First-principles data

formula  symmetry  case  functional  volume [Å³/atom]  observed
tetragonal BaCu₂O₂  I4₁/amd  -  LDA  15.4  volume 16.48 Å³/atom (diffraction)
ZrIr  P4/mmm  -  WC  17.3  ZrIr (Pm-3m): volume 18.26 Å³/atom (diffraction)
trigonal La₂CI₂  P-3m1  -  vdW-DF-cx  31.0  -
orthorhombic HfZrSn₂As₂  Ima2  -  r²SCAN  21.6  -
rhombohedral MgTcF₆  R-3  at 10 GPa  CHGNet 0.3.0 (machine-learned potential)  11.1  -
Ti6IrBi  Pm-3  at 3 GPa  vdW-DF-cx  16.2  -
orthorhombic InGa₂AlSb₄  Aem2  -  LDA  29.1  -
Zr6PdSe2  P-62m  at 15 GPa  HSE06  18.1  -
tetragonal ZrTaRu₂  P4/mmm  +2.4% uniaxial strain along [100]  HSE06  16.3  -
Ti3Pt4Bi4  I-42m  -  PBEsol  22.5  -
Pb5CdSeTe5  P3m1  -  r²SCAN  32.8  -
MnFe2Si  Fm-3m  +2% biaxial strain in the (001) plane  CHGNet 0.3.0 (machine-learned potential)  10.9  unstrained MnFe2Si (Fm-3m): volume 10.92 Å³/atom (diffraction)
orthorhombic FeCo₂Ni₅  Cmmm  -  EAM (force field)  11.0  -
monoclinic Sr₂SnIrO₆  C2/m  -  HSE06  12.7  -
cubic BaPtSi  P2₁3  -  PBEsol  24.3  -
orthorhombic AgInTe₂  Pmc2₁  -  LDA  32.6  AgInTe2 (I-42d): volume 33.02 Å³/atom (diffraction)